Calculated properties

DFT (r2SCAN) predicts that tetragonal KTlCl4 (I4_1/a) (biaxial ε∥ = +4.5%, (100) plane) has a volume of 32.0 Å3/atom. Experimentally, unstrained KTlCl4 (I41/a) has a volume of 30.33 Å³/atom (diffraction).

DFT (PBEsol) gives monoclinic PtFe4Ni3 (C2) a density of states within about 0.2 eV of the Fermi energy of 0.937 states/eV per atom, a spin polarization ratio near the Fermi energy of -53.04 % and a maximum spin magnetic moment on a single atom of 2.671 μ_B.

hybrid DFT (HSE06) predicts that a 2D form of Ge2SeTe (uniaxially strained by +3% along a shortest lattice vector) has an electron band mass of 0.10 mₑ.

hybrid DFT (HSE06) predicts that orthorhombic Rb2Cu2STe (Amm2) has a d_max from Te to its first coordination shell of 2.453 Å.